In experiments on unstrained TbN (NaCl type, Fm-3m), a = 4.933 Å. In experiments on unstrained TbN (cubic, Fm-3m), the density is 9.57 g/cm³ (theoretical density). PBE gives rock-salt terbium(III) nitride (uniaxial [111] strain of -1.6%) an a-axis length of 4.893 angstrom, a density of 9.809 g cm⁻³, a ⟨d_NN⟩ of 2.446 angstrom, a shortest center-to-vertex distance in the Tb coordination polyhedron of 2.446 angstrom, a first-shell Tb bond distance (max.) of 2.446 angstrom and an average transverse strain of 0.324 %.
AM05 predicts that Mn2Se3 in R-3 (remark: doubtful: it includes the strain energy of another functional's geometry) has a formation energy of -0.39 eV atom⁻¹.
MACE-MPA-0 (machine-learned potential) gives LaO6PbSn2 in R32 a mean atomic volume of 14.6 Å³ per atom.
PBEsol predicts that Ag2H6Li in P321 ((10-10) plane strained biaxially by -1.5%) has a near-Fermi-level density of states (DOS, window half-width ≈ 0.2 eV) of 0.112 states/eV per atom, a total energy per atom referenced to zero strain of 1.307 meV/atom and an average in-plane stress (tensile positive) of -1.294 GPa.
PBEsol gives wurtzite beryllium selenide an energy difference ΔE with respect to the zincblende phase of 5.28 meV/atom.
PBE predicts that Hg3SSeTe in P3m1 (remark: doubtful) has a formation energy of -0.14 eV atom⁻¹.
HSE06 predicts that Al4GaIn3O12 in R3 (at p = 5 GPa) has a calculated smallest direct gap of 4.617 eV.
PBE+D3(BJ) predicts that ordered Mg0.5Zn0.5O in P3m1 has an energy relative to the R3m phase of -27.41 meV/atom.
PBE gives S2TeZn3 in P3m1 a hole effective mass m_h* harmonically averaged over directions of 0.243 m_0.
In the lab, GaP (F-43m) shows a band gap of 2.26 eV (zinc blende, indirect). PBEsol0 gives gallium monophosphide a calculated band gap E_g of 2.86 eV.
Experiment gives unstrained ZnTe (F-43m) a volume of 28.22 Å³/atom (diffraction). LDA gives zinc telluride ((110) plane strained biaxially by -2%) a mean atomic volume of 26.7 Å³ per atom.
MACE-MPA-0 (machine-learned potential) gives AlGa2Mn2 in Cmmm a mean atomic volume of 14.2 Å³ per atom.
When Zn3P2 (P42/nmc) is measured, the formation enthalpy is -159.1 kJ/mol (298 K). optB86b-vdW gives Zn3P2 in Pn-3m (remark: doubtful: it includes the strain energy of another functional's geometry) a formation energy of 0.02 eV atom⁻¹.
PET-OMat-S (machine-learned potential) gives La2NiMnS6 in Fm-3m (at 5 GPa) a mean atomic volume of 18.5 Å³ per atom.
r²SCAN gives AlB3N2Sb2 in Cm an average first-shell bond length around the Sb site of 2.548 angstrom.
PET-OMat-S (machine-learned potential) gives Mn3S4 in Fd-3m (remark: not the ground state) a mean atomic volume of 18.6 Å³ per atom.